First-principles data

formula & symmetry & system & theory & remark & result & experiment \\
\hline
stannite Cu2CdSnSe4 & - & -3.6% (100) biaxial strain, out-of-plane dimension fixed & CHGNet 0.3.0 (machine-learned potential) & - & strain energy 23.22 meV per atom; mean in-plane normal stress in the tension-positive convention -4.450 GPa & - \\
VNi2 & Cmcm & - & MACE-MPA-0 (machine-learned potential) & - & bulk elastic modulus 196 GPa & - \\
Sc2O2Te & P-3m1 & - & SevenNet-0 (machine-learned potential) & - & E_form -2.7 eV per atom & - \\
Ti3AlN2 & P6_3/mmc & in the unit cell of Ti3GaN2 & r2SCAN & - & N(E) within ~0.4 eV of EF 0.430 states/eV per atom & - \\
LiCuC2 & P4/mmm & - & HSE06 & - & second-order elastic constant C44 3.05 GPa; Poisson's ratio νH in the Hill approximation 0.294 & - \\
Li2ZrI6 & R-3 & - & HSE06+D3 & - & theoretical energy gap 2.7 eV & - \\
B2AsP & Cm & - & r2SCAN+D3(BJ) & doubtful: it includes the strain energy of another functional's geometry & energy relative to the composition-weighted average of BP and BAs in their P63mc forms 15.98 meV per atom & - \\
In2Al2AsSb3 & P-4m2 & - & LDA & - & bulk elastic modulus 56 GPa & - \\
chalcopyrite AgGaSe2 & I-42d & uniaxial [110] strain of +0.8% & HSE06 & - & a-axis lattice constant 6.052 Å; lattice parameter c 11.00 Å; ρ 5.530 g/cm³; average nearest-neighbor distance 2.486 Å; minimum distance from Se to its nearest neighbors 2.426 Å; first-shell Se bond distance (max.) 2.674 Å & unstrained AgGaSe2 (I-42d): density 5.71 g/cm³ (single crystal); unstrained AgGaSe2 (chalcopyrite, I-42d): a = 5.985, c = 10.9 Å (298 K) \\
CsBaIrH6 & F-43m & - & HSE06 & doubtful & orientationally averaged effective hole mass (harmonic average) 8.518 m₀ & - \\
CsRbBr2 & R-3m & at a pressure of 3 GPa & PBEsol & - & lowest optical-branch frequency at the BZ center (negative for an imaginary mode) 72.73 cm⁻¹; ⟨ε∞⟩ 2.874; n∞ (orientational average) 1.695; Δn (ne − no) 0.007 & - \\
SrBiAsO6 & P312 & +2.4% (0001) biaxial strain & PET-OMAD-S (machine-learned potential) & - & strain energy 12.52 meV per atom; mean in-plane normal stress in the tension-positive convention 5.759 GPa & - \\
BaPb2MgO & P4/mmm & - & PBEsol & - & bulk elastic modulus 48 GPa & - \\
Hf2WCu & P4/mmm & - & vdW-DF-C09 & - & cell volume per atom 17 Å^3/atom & - \\
Y3LiCu2 & P4/mmm & in the unit cell of Y3PdCu2 & r2SCAN+D3(BJ)+SOC & - & N(E) within ~0.2 eV of EF 0.614 states/eV per atom & - \\
Hf2PtNiGe2 & R3m & - & CAM-B3LYP & - & bulk elastic modulus 164 GPa & - \\
ZnCdSSe & Pmm2 & - & RS-DDH & - & theoretical energy gap 2.0 eV & Cd0.5Zn0.5S0.5Se0.5 (wurtzite, P63mc): band gap 2.45 eV (film, 300 K, optical transmission) \\
CdSnSe & P3m1 & - & PBEsol & - & E_form -0.2 eV per atom & - \\
TaNi5 & Cmmm & - & PBEsol & - & N(E) within ~0.2 eV of EF 0.803 states/eV per atom & - \\
KCaBiI6 & P312 & +0.8% (0001) biaxial strain & HSE06 & - & theoretical energy gap 3.6 eV & - \\
Ga2Al3As3Sb2 & Imm2 & - & vdW-DF3-opt1 & - & theoretical energy gap 0.6 eV & - \\
Pb2ZnSnSe4 & R-3m & - & HSE06 & - & E_form -0.5 eV per atom & - \\
Li4HF3 & Pm-3m & applied [110]–[001] shear of +2.25% & LDA & - & strain energy 0.783 meV per atom; shear component of the stress tensor 1.413 GPa & - \\
AlB4N5 & Imm2 & at a pressure of 12 GPa & OFR2 & - & cell volume per atom 7 Å^3/atom & - \\